Computed values

crystal	space group	system	theory	remark	mean atomic volume [A^3/atom]	expt.
BaMnGe	P4/nmm	at 4 GPa	SevenNet-l3i5 (machine-learned potential)	doubtful: it relaxed to a cell whose proportions differ from the given one's by over 8%	24	BaMnGe (P4/nmm) at ambient pressure: volume 26.93 Å³/atom (diffraction)
orthorhombic Ti3Mo3Si4	No. 38	-	PET-OMAD-S (machine-learned potential)	-	14	-
Ti2ZnSn	I4/mmm	-	HSE12	-	17	-
tetragonal carborundum (SiC)	No. 115	-	GFN1-xTB (tight binding)	-	11	SiC (R3m): volume 10.33 Å³/atom (diffraction)
rhombohedral Sb2S2Se	No. 166	-	rVV10	-	26	-
Au3Cu5	Cmmm	at 6 GPa	BEEF-vdW	-	14	-
monoclinic ordered Zr0.25Ti0.75Si	No. 8	-	DFT-PBEsol	-	15	-
cubic Mn3ZnC	No. 221	-	MACE-MPA-0 (machine-learned potential)	-	12	-
cubic HfAu3S4	No. 215	-	hybrid DFT (HSE06)	-	27	-
Mn2CoGe	F-43m	-1% biaxial strain in the (001) plane	DFT (r2SCAN)	doubtful: the run may have ended in a false, metastable or unconverged electronic or spin state	13	-
trigonal Mg2Zn4S5Te	No. 143	-	DFT (r2SCAN)	-	22	-
tetragonal Pb4CdS5	No. 87	-	DFT-PBEsol	-	25	-